Calculated properties

## antiperovskite INa3O
OFR2 results
calculated band gap: 2.40 eV

## SSeSn (P3m1)
rSCAN results
calculated band gap: 0.95 eV
observed: SSeSn (alloy, P-3m1): band gap = 1.59 eV (nanostructure, diffuse reflectance)

## AlCuPdZr (F-43m)
HSE03 results
calculated band gap: 0.00 eV

## Ag4CaLa (Imm2)
hybrid DFT (HSE06) results
calculated band gap: 0.00 eV

## Ba2O6SnTi (Fm-3m)
HISS results
calculated band gap: 5.59 eV

## Ag4V3 (P6/mmm), at the lattice parameters of V3Pd4
hybrid DFT (HSE06) results
calculated band gap: 0.00 eV

## CdK2S4Sn (I-4)
r2SCAN+D3(BJ)-ATM results
calculated band gap: 2.37 eV
observed: CdK2S4Sn (monoclinic): band gap = 2.2 eV

## AlIn3P2Sb2 (P3m1), at the lattice parameters of Ga3AlP2Sb2
hybrid DFT (HSE06) results
calculated band gap: 0.35 eV

## AgGeRhS4 (Imma)
GW (G₀W₀@r2SCAN) results
remark: doubtful: the step to a band edge, which was taken from another method's bands, may not hold here
calculated band gap: 1.47 eV

## O4PbZn2 (Fd-3m)
hybrid DFT (HSE06) results
calculated band gap: 1.08 eV

## TeO3 (R-3c), at 8 GPa
HSEsol results
calculated band gap: 3.24 eV
observed: TeO3 (VF3-type rhombohedral (phase I, beta-TeO3), R-3c) at ambient pressure: band gap = 3.25 eV (powder)

## Co2Si2Sr (I4/mmm), at the lattice parameters of SrCo2Ge2
hybrid DFT (HSE06) results
calculated band gap: 0.00 eV

## Li2HgBr2I2 (P1)
evGW@r2SCAN results
calculated band gap: 4.96 eV

## Co2Ni3RhSc6 (Immm)
DFT (r2SCAN) results
calculated band gap: 0.00 eV

## chalcopyrite BeCN2
DD-RSH-CAM+SOC results
calculated band gap: 6.12 eV

## CdMg2Se4Zn (Amm2)
r2SCANh+SOC results
calculated band gap: 2.58 eV

## ilmenite-type MnNiO3
optB88-vdW+U results
calculated band gap: 2.30 eV
observed: MnNiO3 (rhombohedral, R-3): band gap = 2.2 eV (nanostructure, UV-visible absorption)

## GeSi2 (P-3m1), +1% biaxial strain in the (0001) plane
DFT (r2SCAN) results
calculated band gap: 0.71 eV

## Mn2ScSi2 (I4/mmm), at the lattice parameters of ErMn2Si2
DFT (LDA) results
calculated band gap: 0.00 eV

## Ir2PdSi2 (P-3m1)
DFT-PBEsol results
calculated band gap: 0.00 eV

## MoRh2Ti3 (P4/mmm), at the lattice parameters of Ti3MoCu2
DFT-PBEsol results
calculated band gap: 0.00 eV

## Ba2Cu3 (R-3m)
BEEF-vdW results
calculated band gap: 0.00 eV

## Cu5PZr (P4/mmm)
DFT (r2SCAN) results
calculated band gap: 0.00 eV

## L12 HfPt3 (Pm-3m), -2.25% biaxial strain in the (001) plane
GW (G₀W₀@PBEsol) results
calculated band gap: 0.00 eV

## VSe (P63/mmc), -1.6% biaxial strain in the (0001) plane
hybrid DFT (HSE06) results
remark: not the ground state; doubtful
calculated band gap: 1.35 eV

## Cl2H5N (Imm2), 2 GPa
PBEsol+D3(BJ) results
calculated band gap: 5.84 eV

## HfMo3N4 (Pm-3m), at the lattice parameters of HfTi3N4
SOGGA results
calculated band gap: 0.00 eV

## ScAgSe2 (P-421m)
TM results
calculated band gap: 0.65 eV

## AgAuMg2 (I-4m2)
hybrid DFT (HSE06) results
calculated band gap: 0.00 eV

## Ga2SSeTe (Cm)
DD-RSH-CAM results
calculated band gap: 1.78 eV

## Co3NiO4Te4 (I4mm)
HSE12s results
remark: doubtful: the cell isn't fully relaxed
calculated band gap: 0.00 eV

## MgZnSeTe (R3m), +1.6% biaxial strain in the (0001) plane
WC results
calculated band gap: 1.43 eV